- ZrTi3Co4Si4 [I4mm, No. 107]: DFT-LDA average DOS within approximately ±0.4 eV of the Fermi level 0.764 states/eV per atom
- caesium hexafluorotitanate (Cs2TiF6) [P-3m1, No. 164], keeping the Cs2HfF6 lattice: hybrid DFT (HSE06) theoretical bandgap energy 7.28 eV
- Cu2HgGeTeS2Se [Cm]: EV93 theoretical bandgap energy 0.22 eV
- LaScPt2Zn [I-4m2, No. 119]: DFT (PBEsol) atomic volume 20.3 Å³ per atom
- Sr2AgZn [P4/mmm, No. 123]: DFT-LDA atomic volume 26.7 Å³ per atom
- beta-lead monoxide [Pbcm, No. 57]: r²SCAN+rVV10 atomic volume 19.2 Å³ per atom [measured: volume = 19.30 Å³/atom (diffraction)]
- scheelite-type yttrium orthovanadate: DFT (PBEsol) G_VRH 60.68 GPa, Hill-averaged Young's modulus 160.9 GPa, ΔE (vs. I41/amd phase) 25.16 meV/atom, Poisson's ratio (Voigt–Reuss–Hill average) 0.326, longitudinal wave speed cL in a polycrystal 6.957 km s⁻¹ [measured: YVO4 (I41/amd): Young's modulus = 133 GPa, Poisson's ratio = 0.33 (single crystal, Nd-doped)]
- Lu2SbTe [R3m], on the lattice of Y2SbTe: DFT (PBEsol) in-plane ρ0 × λ (⊥ c) 17.83 10⁻¹⁶ Ω m², c-axis resistivity–mean free path product 56.90 10⁻¹⁶ Ω m²
- Ge2S3Te [P3m1]: hybrid DFT (HSE06) average DOS within approximately ±0.2 eV of the Fermi level 0.289 states/eV per atom
- TaPd2 [I4/mmm]: DFT-LDA E_form -0.47 eV per atom
- Cd6S3Se2Te [C2/m, No. 12]: PET-MAD-S 1.6 (machine-learned potential) lowest q = 0 optical phonon frequency ν_opt (minus sign if imaginary) 31.02 cm^-1
- LiSr2NS [P4/mmm, No. 123]: PBEsol+D3 lowest q = 0 optical phonon frequency ν_opt (minus sign if imaginary) 27.53 cm^-1
- ZrScAg8 [P4/m, No. 83]: DFT (PBEsol) longitudinal wave speed cL in a polycrystal 4.350 km s⁻¹, polycrystalline transverse sound velocity 2.178 km s⁻¹, θD from elastic constants 281.5 K
- Ag4TeS7 [P1], +3.6% biaxial strain in the (001) plane: PET-OMat-S (machine-learned potential) strain energy per atom 8.592 meV/atom, mean biaxial stress (tension positive) 1.613 GPa
- TaNbMo2 [C2/m, No. 12]: DFT (PBEsol) average DOS within approximately ±0.2 eV of the Fermi level 0.668 states/eV per atom, mean Fermi velocity ⟨vF⟩ 6.754 10⁵ m/s, G_VRH 83.95 GPa, Hill-averaged Young's modulus 225.3 GPa, polarization-averaged intraband plasma energy 8.003 eV, directionally averaged resistivity–mean free path product 6.619 10⁻¹⁶ Ω m²
- CaYPd2 [P4/mmm, No. 123]: BLYP average DOS within approximately ±0.2 eV of the Fermi level 0.500 states/eV per atom, mean Fermi velocity ⟨vF⟩ 5.662 10⁵ m/s